crystal & symmetry & system & method & remark & result & measured \\
\hline
monoclinic Mn$_3$Ga$_2$Al$_2$ & C2/m & - & r²SCAN & - & formation enthalpy -0.21 eV/atom & - \\
triclinic In$_6$CPN & P-1 & - & r²SCAN+D4 & - & DOS within ~0.4 eV of E$_F$ 0.220 states/eV per atom & - \\
orthorhombic Ba$_6$Au$_2$Al & Fmmm & neutral Au self-interstitial, simulation box of 27 atoms & HSE12s & - & DOS within ~0.4 eV of E$_F$ 0.762 states/eV per atom & - \\
rhombohedral Zr$_2$Ti$_2$Cr$_3$N$_7$ & R3m & - & r²SCAN & - & unit cell dimension a 3.065 Å; c 51.58 Å & - \\
rhombohedral HgGeF$_6$ & R-3 & O atom occupying a F lattice site, 1 of 24 replaced & r²SCAN & - & theoretical widest band gap in the vicinity of the Fermi level 1.743 eV; theoretical E$_{gap}$ (HOMO-LUMO) 1.743 eV & - \\
trigonal Rb$_2$YScS$_4$(11-20) & P-3m1 & film thickness 5.9 Å & GGA-PBEsol & - & ionization potential 4.11 eV & - \\
cubic V$_{15}$Rh & Pm-3m & neutral interstitial C, simulation box of 32 atoms & SG4 & - & DOS within ~0.4 eV of E$_F$ 1.247 states/eV per atom & - \\
orthorhombic AgCNS & Pnnm & Ge atom occupying a N lattice site, 1 of 8 replaced & r²SCAN & - & theoretical widest band gap in the vicinity of the Fermi level 1.254 eV; theoretical E$_{gap}$ (HOMO-LUMO) 0.443 eV & AgCNS (C2/c): band gap = 3.4 eV (powder, nanostructure, diffuse reflectance) \\
rhombohedral HfSeH$_2$ & R-3m & neutral interstitial Li, 32-atom supercell, referenced to the pure elements & LDA & doubtful: it includes the strain energy of another functional's geometry & formation energy E$_f$ -1.55 eV & - \\
hexagonal Sc$_2$SbSe(11-20) & P-6m2 & film thickness 5.9 Å & HSE & - & WF 3.83 eV & - \\
tetragonal ordered Ta$_{0.75}$Nb$_{0.25}$Co$_2$ & P-4m2 & Mo atom occupying a Ta lattice site (next to 12 Co and 4 Ta), 1 of 6 replaced & MS-B86bl & doubtful: it includes the strain energy of another functional's geometry & energy of substitution 0.54 eV & - \\
Mg3PtPd2Zn3 & P-62m & neutral Zn-on-Pd antisite, 27-atom cell & r²SCAN & - & DOS within ~0.4 eV of E$_F$ 0.333 states/eV per atom & - \\
trigonal MgZrPd & P31m & neutral Pd vacancy (6-fold site), 27-atom supercell, referenced to the pure elements & r²SCAN & - & formation energy E$_f$ 1.33 eV & - \\
hexagonal SrHSBr & P6$_3$mc & - & HSE12s & - & theoretical bandgap 5.21 eV & - \\
orthorhombic Ag$_2$SbTe$_2$Se(110) & Cmc2$_1$ & film thickness 12.4 Å & r²SCAN & - & DOS within ~0.2 eV of E$_F$ 0.449 states/eV per atom & - \\
rhombohedral Ag$_2$Cu$_7$(11-20) & R-3 & film thickness 6.8 Å & r²SCAN & - & E$_{surf}$ 1.42 J m⁻² & - \\
monoclinic ReS2Se6W3 & No. 6 & substitutional Ta impurity at the W site (site 2 of 3), on 1 of 6 sublattice sites & rVV10 & - & DOS within ~0.4 eV of E$_F$ 0.305 states/eV per atom & - \\
tetragonal Nb$_4$N$_5$ & I4/m & - & LDA (VWN) & - & DOS within ~0.4 eV of E$_F$ 0.244 states/eV per atom & - \\
Sc2Sb2Se3S3 & Pm & - & LDA & doubtful: it includes the strain energy of another functional's geometry & excess enthalpy over a mechanical mixture of P21/m ScSbSe$_3$ and P21/m ScSbS$_3$ 9.191 meV/atom & - \\
rhombohedral W$_2$Co$_3$Ni$_3$(10-10) & R32 & film thickness 9.7 Å & GGA-PBEsol & - & WF 4.83 eV & - \\
tetragonal TiSiC$_2$ & P-4m2 & P atom occupying a C lattice site, P doping level: 6.25% & r²SCAN & doubtful: the moment doesn't fit the electron count, so bands are partly filled on this k-mesh & net μ$_{spin}$ per cell 0.574 Bohr magnetons; maximum local spin moment 0.057 Bohr magnetons & - \\
monoclinic Ba$_2$LaNbO$_6$ & C2/m & S atom occupying an O lattice site (5-fold site), 1 of 24 replaced & HSE & - & unit cell dimension a 10.63 Å; cell length b 6.062 Å; c 6.138 Å; mean nearest-neighbor distance d$_{NN}$ of the dopant site 2.495 Å; ΔV/V (per-atom volumes) 2.896 % & - \\
orthorhombic MnFeCo$_2$As$_2$ & Pmc2$_1$ & - & PBEsol+DMFT & - & largest persistent d-electron local moment in the paramagnet 3.325 Bohr magnetons; instantaneous d-shell moment (maximum over sites) 3.521 Bohr magnetons & - \\
orthorhombic MoGa$_2$SbO$_8$ & Cmmm & - & HSE & not the ground state & magnetization M 0.08 μB/atom & - \\
HfTaS2Se2 & C2/m & - & r²SCAN+SOC & - & DOS within ~0.4 eV of E$_F$ 0.365 states/eV per atom & - \\
rhombohedral Cd$_2$AlBiO$_6$ & R3 & neutral Bi vacancy, simulation box of 40 atoms & r²SCAN & - & net μ$_{spin}$ per cell 5 Bohr magnetons; maximum local spin moment 0.675 Bohr magnetons & - \\
La2CoRhO6 & R-3 & - & PET-OMat-S (machine-learned potential) & - & Hill-averaged shear modulus G$_H$ 44.86 GPa; aggregate Young's modulus Y (VRH) 121.9 GPa; elastic stiffness c11 221.8 GPa; elastic stiffness c12 137.2 GPa; elastic stiffness c13 97.93 GPa; elastic stiffness c33 194.8 GPa & - \\
tetragonal NbCo$_2$Pt & P4/mmm & neutral antisite Nb on the Pt sublattice, 32-atom supercell, referenced to the pure elements & r²SCAN & - & formation energy E$_f$ 1.88 eV & - \\
tetragonal NiAlNO(100) & P4/nmm & film thickness 5.3 Å & PBEsol+DMFT & - & theoretical bandgap 0.00 eV & - \\
trigonal Ba$_3$Au$_2$Zn$_2$As$_4$ & P-3m1 & Cd atom occupying an Au lattice site, 1 of 6 replaced & optB88-vdW & - & theoretical E$_{gap}$ (HOMO-LUMO) 0.000 eV & - \\
cubic AuAg$_3$In$_8$(111) & Pm-3m & film thickness 3.8 Å & HSE & doubtful & DOS within ~0.2 eV of E$_F$ 0.517 states/eV per atom & - \\
tetragonal ScTi$_2$Ga$_4$(101) & I4/mmm & film thickness 8.3 Å & GGA-PBEsol & - & E$_{surf}$ 1.61 J m⁻² & - \\